compound & space group & system & experimental value & method & remark & result \\
\hline
Ta1 Zr2 & Cmmm & - & - & WC & - & DOS within ~0.2 eV of EF 1.785 states/eV per atom \\
Ir1 La1 P1 Si1 & P4/nmm & - & - & DFT (LDA) & - & DOS within ~0.2 eV of EF 0.361 states/eV per atom \\
Y2Au2In & Cmmm & - & - & hybrid DFT (HSE06) & - & DOS within ~0.2 eV of EF 0.464 states/eV per atom \\
Sr1 Zn3 & R3̄m & - & - & BEEF-vdW & - & DOS within ~0.2 eV of EF 0.517 states/eV per atom; ⟨vF⟩ 6.738 10⁵ m/s \\
manganese aluminum boride MAB phase & - & ε_[100] = -2%, uniaxial & unstrained Mn2AlB2 (Cmmm): ordered moment 0.71 μB (for Mn, at 1.6 K, by neutron diffraction) & DFT (LDA) & - & DOS within ~0.2 eV of EF 0.641 states/eV per atom; electron spin polarization in an energy window around EF 19.93 %; highest spin moment of any atom 0.348 μ_B \\
Ga1 N1 Zr2 & R3̄m & - & - & hybrid DFT (HSE06) & - & DOS within ~0.2 eV of EF 0.309 states/eV per atom; ⟨vF⟩ 5.524 10⁵ m/s \\
Mo1 N5 Ta2 W2 & P3m1 & - & - & DFT-PBEsol & - & DOS within ~0.2 eV of EF 0.409 states/eV per atom; shear modulus (VRH average) 203.2 GPa; E_Hill 516.9 GPa; C11 672.7 GPa; C12 188.2 GPa; C13 232.1 GPa \\
Au1 In1 Sn2 & P4mm & - & - & DFT-PBEsol & - & DOS within ~0.2 eV of EF 0.440 states/eV per atom; ⟨vF⟩ 8.957 10⁵ m/s; shear modulus (VRH average) 4.69 GPa; E_Hill 13.74 GPa; C11 77.99 GPa; C12 60.04 GPa \\
Cu6 In2 N1 & Fm3̄m & - & - & HISS & doubtful & DOS within ~0.2 eV of EF 0.338 states/eV per atom \\
yttrium disilicide & P6/mmm & - & - & MN15-L & - & DOS within ~0.2 eV of EF 0.575 states/eV per atom; ⟨vF⟩ 7.068 10⁵ m/s \\
BaO2 & Fm-3m & - & - & HISS+SOC & doubtful: the run may have ended in a false, metastable or unconverged electronic or spin state & DOS within ~0.2 eV of EF 0.982 states/eV per atom; ⟨vF⟩ 1.154 10⁵ m/s \\
Ir1 Mo1 Nb1 Ru1 & Pmmm & - & - & DFT (LDA) & - & DOS within ~0.2 eV of EF 1.027 states/eV per atom; ⟨vF⟩ 5.242 10⁵ m/s \\
Al2 As1 Ga2 N3 & P3m1 & - & - & WC & - & DOS within ~0.2 eV of EF 0.133 states/eV per atom \\
Ge3Si3C2 & Pmm2 & at 4.5 GPa & - & DFT (LDA) & - & DOS within ~0.2 eV of EF 0.087 states/eV per atom \\
PtPd2Al & P4/mmm & on the lattice of PtPd2In & - & DFT-PBEsol & - & DOS within ~0.2 eV of EF 0.847 states/eV per atom; ⟨vF⟩ 3.408 10⁵ m/s \\
Ga5 P1 Sb4 & R3m & - & - & DFT (r2SCAN) & - & DOS within ~0.2 eV of EF 0.033 states/eV per atom \\
Ba1 Cu2 N1 Si2 & I4/mmm & - & - & WC & - & DOS within ~0.2 eV of EF 0.304 states/eV per atom \\
Au2 Nb3 & I4/mmm & biaxial ε∥ = +1.2%, (001) plane & - & DFT-PBEsol & - & DOS within ~0.2 eV of EF 0.666 states/eV per atom; total energy per atom referenced to zero strain 4.529 meV per atom; average in-plane stress (tensile positive) 3.475 GPa \\
In1 Mo3 & P4/mmm & keeping the Ta₃In lattice & - & HSE12s & - & DOS within ~0.2 eV of EF 0.493 states/eV per atom; ⟨vF⟩ 5.493 10⁵ m/s \\
In1 Lu1 Mg2 Y2 & P3̄m1 & biaxial ε∥ = +1.5%, (0001) plane & - & rev-vdW-DF2 & - & DOS within ~0.2 eV of EF 0.846 states/eV per atom \\
Ag3 La2 Sc1 & P4/mmm & keeping the Ca₂ScAg₃ lattice & - & hybrid DFT (HSE06) & - & DOS within ~0.2 eV of EF 0.669 states/eV per atom \\
Ag1 C1 Nb2 & P6₃/mmc & - & - & MS-PBEl & - & DOS within ~0.2 eV of EF 0.520 states/eV per atom \\
CaLaPd & Cmcm & - & - & BEEF-vdW & - & DOS within ~0.2 eV of EF 0.945 states/eV per atom \\
Ga3AlPBi3 & Amm2 & - & - & DFT (LDA) & - & DOS within ~0.2 eV of EF 0.123 states/eV per atom \\
ScAu5 & F-43m & - & - & DFT-PBEsol & - & DOS within ~0.2 eV of EF 0.549 states/eV per atom; shear modulus (VRH average) 38.98 GPa; E_Hill 107.6 GPa; C11 189.2 GPa; C12 130.5 GPa; C44 47.14 GPa \\
Ag1 Sc1 Zr2 & P4mm & - & - & DFT (LDA) & - & DOS within ~0.2 eV of EF 1.196 states/eV per atom; ⟨vF⟩ 2.218 10⁵ m/s \\
B11 TiAg & - & - & - & DFT-PBEsol & doubtful & DOS within ~0.2 eV of EF 0.564 states/eV per atom; ⟨vF⟩ 2.446 10⁵ m/s \\
face-centered cubic palladium & - & - & - & hybrid DFT (HSE06) & - & DOS within ~0.2 eV of EF 1.497 states/eV per atom; ⟨vF⟩ 3.741 10⁵ m/s \\
La3 O1 Sn1 & Pm3̄m & - & - & DFT (r2SCAN) & - & DOS within ~0.2 eV of EF 0.933 states/eV per atom; direction-averaged Drude plasma frequency 4.750 eV; orientation-averaged ρλ product 11.04 10⁻¹⁶ Ω m² \\
Au1 Mg2 N1 & R3̄m & - & - & DFT (r2SCAN) & - & DOS within ~0.2 eV of EF 0.166 states/eV per atom; ⟨vF⟩ 5.908 10⁵ m/s \\
Ag1 Ga1 Zr4 & I422 & ε_[100] = -0.8%, uniaxial & - & mBEEF & - & DOS within ~0.2 eV of EF 1.123 states/eV per atom \\
C2 Ge1 Si5 & Amm2 & under an applied pressure of 3 GPa & - & DFT (r2SCAN) & - & DOS within ~0.2 eV of EF 0.072 states/eV per atom \\